NaMnVF6 in P42nm (+1% biaxial strain in the (001) plane, other dimensions held) was studied in PBEsol, where its net spin moment equals 0.8 Bohr magnetons per atom.
Within PBE, HfZrVRe3 in P63mc (+1.5% biaxial strain in the (0001) plane) is found to have an ε⊥ (normal to the (0001) plane) of -1.520 %.
Na2Bi2S3Se in Imm2, orthorhombic was studied in LDA, where its volume per atom equals 23 A^3/atom.
Within PBEsol, Mn2Te3 in R-3c (-0.8% biaxial strain in the (0001) plane) is found to have a unit-cell parameter a of 6.606 Å, a crystal density of 7.511 g/cm^3, a largest Te–ligand distance in the first coordination shell of 2.628 Å and an ε⊥ (normal to the (0001) plane) of 0.501 %.
indium monotelluride in C2/m, monoclinic was studied in PBE+D3(BJ), where its crystal density equals 6.596 g/cm^3, its mean nearest-neighbor separation equals 2.880 Å, its unit-cell parameter a equals 12.39 Å, its b lattice parameter equals 4.454 Å, its cell parameter along the c axis equals 4.712 Å and its ∠(a, c) of the conventional cell equals 110.2 deg. Measurements on InTe (I4/mcm) find a density of 6.29 g/cm³ (298 K).
LuY2Fe3Ge6 in Cmmm, orthorhombic was studied in PBE, where its unit-cell parameter a equals 5.421 Å, its b lattice parameter equals 18.58 Å and its cell parameter along the c axis equals 8.201 Å.
An isolated sheet of BiIn2SbTe6 (ε = +2% along the shortest lattice translation, zero transverse strain) was studied in PBEsol (remark: doubtful: the gap is so narrow that the bands may be crossed or inverted), where its computed band gap equals 0.1 eV.
LaLuAl2O6 in R3 (+1% biaxial strain in the (0001) plane) was studied in LAK, where its computed min. direct gap equals 5.859 eV.
CdZnO2 in R3m, rhombohedral (+1.12% [11-20]/[0001] shear strain) was studied in PET-OMat-S (machine-learned potential), where its strain energy Es equals 0.146 meV per atom and its stress in shear equals 0.262 GPa.
Cd2HgZnSe4 in Cm, monoclinic ((001) biaxial strain, ε = -1%) was studied in PBE (remark: doubtful: the gap is so narrow that the bands may be crossed or inverted), where its computed min. direct gap equals 0.100 eV.
Within r²SCAN, CsRbCu2Hf2N4 in I-42m (+1.5% biaxial strain in the (001) plane) is found to have a computed min. direct gap of 0.917 eV.
Within LDA, rhombohedral LaAlO3 in R-3c (remark: doubtful: it includes the strain energy of another functional's geometry) is found to have an energy per atom referenced to the I4/mcm structure of 0.19 meV per atom.
titanium aluminide in P-6m2, hexagonal (P = 4 GPa) was studied in RPBE, where its volume per atom equals 16 A^3/atom.
Within SevenNet-0 (machine-learned potential), SnSi5C3Ge3 in P3m1 (remark: doubtful: it relaxed to a cell whose proportions differ from the given one's by over 8%) is found to have a min. optical phonon freq. at Γ (imag. as negative) of 40.01 1/cm.
silica in I-4m2, tetragonal was studied in non-SCC DFTB (tight binding), where its volume per atom equals 20 A^3/atom. Measurements on SiO2 (P3121) find a volume of 12.62 Å³/atom (diffraction).
ThRh2 in P63/mmc (at 3 GPa) was studied in PBEsol, where its min. optical phonon freq. at Γ (imag. as negative) equals 65.79 1/cm.